DFT results

## PdSiS (space group Pca21)
HSE12 results
theoretical min. direct gap: 1.440 eV

## KAgO$_2$ (space group Pmmm)
TASK results
theoretical min. direct gap: 1.647 eV

## MgSnH$_6$ (space group P312)
HSE06 results
theoretical min. direct gap: 2.014 eV
polycrystalline shear modulus in the Voigt-Reuss-Hill approximation: 25.56 GPa
Hill-averaged Young's modulus: 60.88 GPa
elastic constant C$_{11}$: 58.12 GPa
elastic constant C$_{12}$: 17.44 GPa
elastic constant C$_{13}$: 16.47 GPa

## CaMg$_5$As$_4$ (space group P-3m1)
HSE06 results
theoretical min. direct gap: 1.978 eV
m$_h$* (harmonic average over directions): 0.246 m₀

## SbAs$_3$Te$_6$ (space group P2$_1$/m)
HSE06 results
theoretical min. direct gap: 0.843 eV

## InGa$_6$As$_6$Sb (space group R3m), P = 2 GPa
HSE06 results
theoretical min. direct gap: 0.521 eV

## K$_2$NaGeOF$_5$ (space group I4mm), +0.75% biaxial strain parallel to (110)
LDA results
theoretical min. direct gap: 3.158 eV

## CaK$_2$I$_4$ (space group C2/m), constrained to the CaTl$_2$I$_4$ lattice
HSE06 results
theoretical min. direct gap: 4.661 eV

## ordered Hg$_{0.5}$Zn$_{0.5}$Se (space group Cm), ε_[11-20] = +1.5%, uniaxial
LDA results
remark: doubtful: the gap is so narrow that the bands may be crossed or inverted
theoretical min. direct gap: 0.060 eV

## AlB$_3$N$_4$ (space group Amm2)
GGA-PBEsol results
theoretical min. direct gap: 5.285 eV

## Au$_2$CuBiO$_4$ (space group P1)
PBE0 results
theoretical min. direct gap: 1.848 eV

## SnSb$_2$Te$_4$ (space group R-3m)
OFR2 results
theoretical min. direct gap: 0.323 eV

## C18H10Cl2O2S2 (space group P-1), -3.6% uniaxial strain along [100]
HISS results
theoretical min. direct gap: 2.200 eV
lab value: unstrained C18H10Cl2O2S2 (P-1): optical gap 2.08 eV (295 K, optical spectroscopy)

## Pb$_3$SnSe$_2$Te$_2$ (space group P4mm)
MS0 results
theoretical min. direct gap: 0.424 eV

## SbSe$_2$ (space group C2/m), starting from the C2 structure
HSE06+D3(BJ) results
theoretical min. direct gap: 1.332 eV

## C5FeSe5 (space group C2/c)
DD-RSH-CAM results
theoretical min. direct gap: 2.908 eV

## lead zirconate (space group Amm2)
DD-r2SCANH results
theoretical min. direct gap: 4.570 eV

## YLu$_2$NbO$_7$ (space group Cmcm), constrained to the LaLu$_2$NbO$_7$ lattice
mBJ results
theoretical min. direct gap: 3.398 eV

## Bi$_2$Si$_3$O$_9$ (space group P6$_3$/m)
r2SCAN+D3(BJ) results
theoretical min. direct gap: 4.194 eV

## Ga5N2P2As (space group Imm2), +2% uniaxial strain along [010], other dimensions held
GW (G₀W₀@r2SCAN) results
theoretical min. direct gap: 1.321 eV

## scheelite-type calcium molybdate, sheared by +4.5% between the [110] and [001] axes
HSE06 results
theoretical min. direct gap: 5.043 eV
strain energy E$_s$: 2.834 meV atom⁻¹
shearing stress (τ): 1.527 GPa
lab value: unstrained CaMoO4 (I41/a): band gap 4.76 eV (single crystal, optical absorption edge)

## trirutile zinc tantalate, +1% biaxial strain parallel to (100)
B3PW91 results
theoretical min. direct gap: 4.677 eV
median optical transition energy E$_{med}$: 8.979 eV
lab value: unstrained ZnTa2O6 (Pbcn): band gap 4.36 eV

## urea (CH$_4$N$_2$O)
HSE06+D3 results
theoretical min. direct gap: 6.692 eV
m$_h$* (harmonic average over directions): 4.707 m₀
lab value: optical gap 6.18 eV (optical data)

## 6H-zinc sulfide, ε_[11-20] = -3%, uniaxial
GGA-PBEsol results
theoretical min. direct gap: 2.008 eV
lab value: unstrained ZnS (6H, P63mc): band gap 3.84 eV